PBE+D3(BJ) predicts that monoclinic MoS3Se3W2 [No. 8] (-1.6% biaxial strain in the (001) plane) has a lattice constant a of 12.38 Å, a lattice constant b of 3.167 Å, a lattice constant c of 9.671 Å, a density of 8.127 g/cm³, a mean distance to the nearest neighbour of 2.439 Å and a shortest distance from Se to its first shell of neighbours of 2.514 Å.

PBE0@PBE gives tetragonal ordered ZnS0.5Se0.5 [No. 115] (+2.4% uniaxial strain along [001]) a computed smallest direct gap of 3.178 eV.

PET-OMat-S (machine-learned potential) gives MoCr2Si6 [C222] (+0.5% biaxial strain in the (001) plane) an energy relative to the unstrained cell of 0.713 meV/atom and a mean in-plane stress, positive in tension of 1.798 GPa.

optB88-vdW gives rhombohedral ordered Hf0.5Zr0.5Se2 [No. 166] a density of states within about 0.2 eV of the Fermi level of 0.339 states/eV per atom.

DFT-r2SCAN predicts that 27R-silicon carbide [No. 160] (+4.5% uniaxial strain along [0001]) has a computed band gap of 2.15 eV. In experiments on unstrained SiC (4H, P63mc), the band gap is 3.26 eV (indirect).

DFT-PBEsol gives PbSnMgS3 [I4mm] a formation energy of -0.77 eV per atom.

DFT-r2SCAN gives rhombohedral Al2Cu2Pt [No. 160] a density of states within about 0.2 eV of the Fermi level of 0.373 states/eV per atom.

RPBE predicts that hexagonal barium sulfide (BaS) [No. 194] (started as NiAs type) has a computed smallest direct gap of 2.522 eV. Experiment gives BaS (NaCl structure, Fm-3m) a smallest direct gap of 3.94 eV (2 K, at X).

SevenNet-0 (machine-learned potential) predicts that Fe6Co2PtNi3 [Pm] has a bulk modulus of 173 GPa.

PBE0@PBE predicts that cubic double perovskite MoO6Sr2Zn (+2.25% biaxial strain in the (110) plane) has a computed band gap of 4.66 eV. When unstrained MoO6Sr2Zn (I4/m) is measured, the band gap is 2.7 eV (powder, diffuse reflectance).

PBEsol+D3 gives orthorhombic GaIn2P3 [No. 44] (-1.6% uniaxial strain along [010]) a mean electron effective mass of 0.08 electron masses.

DFT-r2SCAN gives trigonal Al5GaN3P3 [No. 156] a lowest optical phonon at the zone centre (negative if imaginary) of 66.42 cm⁻¹.